DFT results

1. CdZn4S3Se2 (R3m): DFT-PBEsol (remark: doubtful) orientationally averaged electronic relative permittivity ε_r,∞ 6.673, long-wavelength index of refraction (isotropic average) 2.583
2. NiSn (Pm-3m): DFT-PBEsol mean atomic volume 16 Å³/atom [lab value: NiSn (P63/mmc): volume 18.18 Å³/atom (diffraction)]
3. InAlBSb3 (P3m1): DFT (LDA) C33 140.2 GPa, C44 28.06 GPa, ν (Hill average) 0.282, Vickers hardness H_V from an empirical formula 4.559 GPa, polycrystalline longitudinal elastic wave velocity v_l 4.272 km/s, polycrystalline shear wave velocity 2.355 km/s
4. Pt2InSn (P4/mmm): DFT (LDA) mean atomic volume 18 Å³/atom
5. CsRbLi4Br6 (C2/m), lattice parameters set to CsRbLi4Cl6 values: DFT-r2SCAN calculated band-gap energy 5.3 eV
6. NaAg3TiSe4 (P-43m): SCAN formation enthalpy -0.7 eV per atom
7. InGa3N2As2 (P3m1): PET-MAD-S 1.6 (machine-learned potential) lowest optical phonon frequency at Γ (imaginary shown as negative) 31.18 1/cm
8. RhCu2Al (P4/mmm): MACE-MPA-0 (machine-learned potential) K_0 172 GPa
9. NbV2Si (Ama2): DFT-PBEsol lowest optical phonon frequency at Γ (imaginary shown as negative) 91.17 1/cm
10. YGe2 (I4/mmm): DFT-HSE06 (remark: without LO-TO splitting) maximum zone-center phonon frequency (no LO-TO splitting) 298 1/cm
11. Be2Cu (Fd-3m): DFT-HSE06 mean atomic volume 9 Å³/atom
12. PdNi2Ga (P4/mmm), (110) in-plane biaxial strain of +1.6%: AM05 near-Fermi-level density of states (DOS, window half-width ≈ 0.2 eV) 0.971 states/eV per atom, Fermi-surface average of v_F 2.447 10⁵ m/s, spin polarisation in the vicinity of the Fermi level -42.38 %, maximum atom-resolved spin moment 0.337 μ_B, E(ε) − E(0) 6.080 meV atom⁻¹, average of the two in-plane principal stresses (tension taken as positive) 5.261 GPa
13. Tl2CdZnF6 (P4/mmm), at a pressure of 6 GPa: DFT-HSE06 calculated band-gap energy 5.1 eV
14. MgIrSb (F-43m): mBEEF formation enthalpy -0.5 eV per atom
15. Ba2V3O9 (P2_1), uniaxially strained by +1.5% along [001]: r2SCAN+D3(BJ)-ATM maximum atom-resolved spin moment 0.769 μ_B, E(ε) − E(0) 0.885 meV atom⁻¹, σ (uniaxial, tension positive) 1.283 GPa
16. silver hexathiohypodiphosphate (Ag2PS3) (Imm2), lattice parameters set to Ag2AsS3 values: SG4 near-Fermi-level density of states (DOS, window half-width ≈ 0.2 eV) 0.525 states/eV per atom
17. Rb2MnI5Br (I4mm): DFT-r2SCAN (remark: without LO-TO splitting) maximum zone-center phonon frequency (no LO-TO splitting) 239 1/cm
18. Y6C3Se2S (C2/m), ε_biax = +1.5% in the (001) plane, all other strains zero: DFT-r2SCAN mean nearest-neighbour distance 2.645 Å, d_min(Se–first shell) 2.925 Å, distance from selenium to the furthest atom in its first coordination sphere 2.931 Å
19. Mg2LaCu (F-43m): DFT-PBEsol lowest optical phonon frequency at Γ (imaginary shown as negative) 87.92 1/cm
20. MgCeSn (I4/mmm), (100) in-plane biaxial strain of +2%: PET-OMat-S (machine-learned potential) lowest optical phonon frequency at Γ (imaginary shown as negative) 52.34 1/cm
21. MoRuIrO6 (P3m1): DFT-r2SCAN magnetic moment 0.2 μB/atom
22. Sr2Cu3Ge (R-3m): DFT-HSE06 mean atomic volume 21 Å³/atom
23. CsSbN (C2/m): revTPSS near-Fermi-level density of states (DOS, window half-width ≈ 0.4 eV) 0.632 states/eV per atom
24. Ca2HfZrSb2P2 (P2/m): DFT-PBEsol K_0 70 GPa
25. Sr2MgSe3 (Immm): revM06 calculated band-gap energy 4.6 eV
26. InHf4N4 (I4/m): DFT-HSE06 calculated band-gap energy 0.0 eV
27. CaSnTe2 (P4/mmm): PET-OMat-S (machine-learned potential) K_0 38 GPa
28. Pt3Se2S6 (P1): DFT-HSE06 mean atomic volume 18 Å³/atom
29. Rh7Co (Fm-3m): DFT-PBEsol (remark: not the ground state) K_0 279 GPa
30. BaAlIn3 (I4mm): DFT-PBEsol intrinsic resistivity at 300 K 22 μΩ cm
31. SrRuO3 (I4/mcm), +1% biaxial strain in the (110) plane: DFT-PBEsol (remark: without LO-TO splitting) maximum zone-center phonon frequency (no LO-TO splitting) 658 1/cm
32. Zr2PdAl3 (R-3m): GAM mean atomic volume 17 Å³/atom